gamma-GaSe (#160), (0001) biaxial strain, ε = +1.5%; rVV10 (remark: without LO-TO splitting); highest-frequency Γ mode without LO–TO splitting: 281 cm⁻¹; vs measured: unstrained GaSe (γ, R3m): highest zone-centre phonon 307.4 cm⁻¹ (single crystal, 298 K, A1 mode, Raman scattering)
tetragonal CdZn₂Te₃ (#119); PET-MAD-S 1.6 (machine-learned potential) (remark: without LO-TO splitting); highest-frequency Γ mode without LO–TO splitting: 184 cm⁻¹
trigonal GaAlSbBi (#156), (0001) biaxial strain, ε = -1.5%; PBE (remark: without LO-TO splitting); highest-frequency Γ mode without LO–TO splitting: 304 cm⁻¹
Mg2Zn2S3Se (P3m1); SevenNet-0 (machine-learned potential) (remark: without LO-TO splitting); highest-frequency Γ mode without LO–TO splitting: 338 cm⁻¹
orthorhombic HfPtSi (#62), biaxially strained by +1.5% in the (001) plane, cell otherwise fixed; PET-OMat-S+D3(BJ) (machine-learned potential) (remark: without LO-TO splitting); highest-frequency Γ mode without LO–TO splitting: 376 cm⁻¹
cubic RbAgF₃ (#221); r²SCAN (remark: without LO-TO splitting); highest-frequency Γ mode without LO–TO splitting: 441 cm⁻¹; vs measured: RbAgF3 (tetragonal distorted perovskite, I4/mcm): highest zone-centre phonon 477 cm⁻¹ (powder, 300 K, Raman)
orthorhombic AlOCl (#59), ε_[100] = +2%, uniaxial; r2SCAN+rVV10 (remark: without LO-TO splitting); highest-frequency Γ mode without LO–TO splitting: 835 cm⁻¹
tetragonal Fe₂PtCo₉ (#123); MACE-MPA-0 (machine-learned potential) (remark: without LO-TO splitting); highest-frequency Γ mode without LO–TO splitting: 215 cm⁻¹
hexagonal ordered Mo₀.₅W₀.₅S₂ (#187), (0001) biaxial strain, ε = +1%; PBE+D3(BJ) (remark: without LO-TO splitting); highest-frequency Γ mode without LO–TO splitting: 462 cm⁻¹
WSSe, 2D slab, biaxial in-plane strain ε = +1.6%; LDA (remark: without LO-TO splitting); highest-frequency Γ mode without LO–TO splitting: 418 cm⁻¹
orthorhombic BaTiO₃, uniaxially strained by +3% along [010], zero transverse strain; PBE (remark: without LO-TO splitting); highest-frequency Γ mode without LO–TO splitting: 560 cm⁻¹; vs measured: unstrained BaTiO3 (Amm2): highest zone-centre phonon 532 cm⁻¹ (Raman scattering)
orthorhombic ordered Cd₀.₈Hg₀.₂Se (#44); Stillinger-Weber (force field) (remark: without LO-TO splitting); highest-frequency Γ mode without LO–TO splitting: 256 cm⁻¹
CsCl-type YRh, ε_[001] = -0.75%, uniaxial; LDA (remark: without LO-TO splitting); highest-frequency Γ mode without LO–TO splitting: 152 cm⁻¹
rhombohedral CoCuAl₂ (#160); EAM (force field) (remark: doubtful: it relaxed to a cell whose proportions differ from the given one's by over 8%; without LO-TO splitting); highest-frequency Γ mode without LO–TO splitting: 306 cm⁻¹
wurtzite AlSb (P63mc), +1.5% biaxial strain in the (0001) plane; LDA (remark: without LO-TO splitting); highest-frequency Γ mode without LO–TO splitting: 319 cm⁻¹; vs measured: unstrained AlSb (F-43m): highest zone-centre phonon 319 cm⁻¹ (infrared reststrahlen reflectivity)
Ba2MnCrO6 (P4/mmm); MACE-MPA-0 (machine-learned potential) (remark: not the ground state; without LO-TO splitting); highest-frequency Γ mode without LO–TO splitting: 544 cm⁻¹
fluorite TiO2 (Fm-3m); PET-OMat-S (machine-learned potential) (remark: without LO-TO splitting); highest-frequency Γ mode without LO–TO splitting: 549 cm⁻¹; vs measured: TiO2 (rutile, P42/mnm): highest zone-centre phonon 826 cm⁻¹ (single crystal, B2g mode)
WO3 (Pm-3m), -3% uniaxial strain along [111]; PET-MAD-S 1.6 (machine-learned potential) (remark: without LO-TO splitting); highest-frequency Γ mode without LO–TO splitting: 583 cm⁻¹
YSc3Ga2N6 (Pmm2); PET-MAD-S 1.6+D3(BJ) (machine-learned potential) (remark: without LO-TO splitting); highest-frequency Γ mode without LO–TO splitting: 701 cm⁻¹
2H-WS2 (P63/mmc); GFN1-xTB (tight binding) (remark: doubtful: it relaxed to a cell whose proportions differ from the given one's by over 8%; without LO-TO splitting); highest-frequency Γ mode without LO–TO splitting: 450 cm⁻¹; vs measured: highest zone-centre phonon 438 cm⁻¹ (at 300 K, by infrared reflectance, on a pressed pellet)
trigonal ZrSiC₂ (#156); PET-MAD-S 1.6 (machine-learned potential) (remark: without LO-TO splitting); highest-frequency Γ mode without LO–TO splitting: 847 cm⁻¹
InGa2As3 (I-4m2), +2.4% biaxial strain in the (001) plane, other dimensions held; PET-OMAD-S (machine-learned potential) (remark: without LO-TO splitting); highest-frequency Γ mode without LO–TO splitting: 232 cm⁻¹
ZnSiN2 (P3m1); PBE (remark: without LO-TO splitting); highest-frequency Γ mode without LO–TO splitting: 985 cm⁻¹
hexagonal Sc₂CuO₃S (#187); PET-OMat-S (machine-learned potential) (remark: without LO-TO splitting); highest-frequency Γ mode without LO–TO splitting: 464 cm⁻¹
orthorhombic TaW (#65); rev-vdW-DF2 (remark: without LO-TO splitting); highest-frequency Γ mode without LO–TO splitting: 196 cm⁻¹
orthorhombic ordered Mg₀.₅Zn₀.₅O (#65), (001) biaxial strain, ε = +0.8%; PBE+D3 (remark: without LO-TO splitting); highest-frequency Γ mode without LO–TO splitting: 585 cm⁻¹
hexagonal close-packed Pd, +6.75% shear deformation between [1-100] and [0001]; MEAM (force field) (remark: without LO-TO splitting); highest-frequency Γ mode without LO–TO splitting: 201 cm⁻¹
hcp Rh (P63/mmc); GFN1-xTB (tight binding) (remark: without LO-TO splitting); highest-frequency Γ mode without LO–TO splitting: 177 cm⁻¹
L10 PtZn (P4/mmm), -3.6% biaxial strain in the (001) plane, other dimensions held; MACE-MPA-0 (machine-learned potential) (remark: without LO-TO splitting); highest-frequency Γ mode without LO–TO splitting: 226 cm⁻¹
Th2Pd (I4/mcm), on the lattice of Th2Cu; PBEsol (remark: without LO-TO splitting); highest-frequency Γ mode without LO–TO splitting: 181 cm⁻¹
rock salt LaAs, biaxially strained by -3% in the (001) plane, cell otherwise fixed; PBEsol (remark: without LO-TO splitting); highest-frequency Γ mode without LO–TO splitting: 163 cm⁻¹
WMoSe2Te2 (P-6m2), +1.5% uniaxial strain along [1-100]; rVV10 (remark: without LO-TO splitting); highest-frequency Γ mode without LO–TO splitting: 277 cm⁻¹